Computed values

When MnO (R-3m) (+2% [11-20] uniaxial strain) is calculated with DFT-PBEsol, the magnetic moment per atom is 0.00 Bohr magnetons per atom.
We ran DFT-r2SCAN on Ba4V7O16 (I-43m) and found that its magnetic moment per atom is 0.41 Bohr magnetons per atom.
We ran LDA (VWN) on ZrCo2Sn (Fm-3m) (on the lattice of TiCo2Sn) (remark: doubtful: the smearing may have much effect on the result) and found that its magnetic moment per atom is 0.28 Bohr magnetons per atom. Experimentally, unstrained ZrCo2Sn (Fm-3m) has a saturation moment per atom of 0.45 μB (polycrystal, SQUID magnetometry).
When NiFeO2 (C2/m) (+1% [010] uniaxial strain) is calculated with RPBE, the magnetic moment per atom is 0.00 Bohr magnetons per atom.
We ran DFT-r2SCAN on NbV3Cu2O8 (R-3m) and found that its magnetic moment per atom is 0.00 Bohr magnetons per atom.
When Ni6PtFe (P4/mmm) is calculated with LAK, the magnetic moment per atom is 1.02 Bohr magnetons per atom.
We ran PBE+U on ReMnTl3O8 (Cm) and found that its magnetic moment per atom is 0.00 Bohr magnetons per atom.
We ran DFT (LDA) on Co2SrP2 (I4/mmm) and found that its magnetic moment per atom is 0.04 Bohr magnetons per atom.
When TiSrO2 (R3m) is calculated with DFT-r2SCAN, the magnetic moment per atom is 0.00 Bohr magnetons per atom.
We ran DFT-PBEsol on MnTe (Cmc21) (+1.5% strain along [010], no Poisson relaxation) and found that its magnetic moment per atom is 0.00 Bohr magnetons per atom.
When MnS (P63/mmc) (at a pressure of 20 GPa) is calculated with DFT-PBEsol, the magnetic moment per atom is 0.00 Bohr magnetons per atom.
We ran PW91 on Fe2CoMnNi4 (Pmmm) and found that its magnetic moment per atom is 1.61 Bohr magnetons per atom.